DFT results

| compound | space group | case | functional | remark | net moment [μB per atom] | experiment |
|---|---|---|---|---|---|---|
| GaCoSc2 | Fm-3m | - | r²SCAN | not the ground state | 0.27 | - |
| IrSrBa2O6 | C2/m | - | revTPSS | - | 0.30 | - |
| NiPt2Fe | I-4m2 | (100) surface plane, d_slab = 7.4 Å | HISS | - | 1.24 | - |
| Ni2PdCo3 | P4/mmm | - | PBEsol | - | 1.13 | - |
| ZnMnF4 | P21/c | (010) surface plane, d_slab = 4.8 Å | SOGGA | not the ground state | 0.83 | - |
| L21 InCo2Fe | - | - | LDA | - | 1.27 | - |
| GaIrRuCr | F-43m | - | LDA | not the ground state | 0.51 | - |
| MnAu4Ag | P4/mmm | (101) surface, 6.3 Å film | BEEF-vdW | not the ground state | 0.73 | - |
| Hf4MnRh3 | P4/mmm | (110) surface, 6.8 Å film | PBEsol | - | 0.19 | - |
| Co3Fe2 | - | (0001)-oriented film, approx. thickness: 8 Å, orientation: {111} (parent cubic basis), substitution: Mn for outermost Co | N12 | - | 2.37 | - |
| Fe6Ga | R-3m | (0001) surface, 17.1 Å film | PBEsol | - | 1.94 | - |
| VPd3 | - | (111) film, about 11 Å thick, with Pt for the outermost Pd | PBEsol | - | 0.21 | - |
| Rh2CoSb | I4/mmm | - | LDA | - | 0.50 | saturation moment per atom = 0.65 μB (tetragonal D0_22 Heusler, single crystal, 2 K, magnetometry) |
| HfMo2Ti2S5Se5 | Cm | - | BEEF-vdW | doubtful | 0.01 | - |
| Ir2Ta | - | (010)-oriented film, thickness ≈ 12 Å, Co substituted for the outermost Ir | r²SCAN | - | 0.19 | - |
| Heusler SnPd2Mn | - | - | r²SCAN | - | 1.09 | saturation moment per atom = 1.05 μB |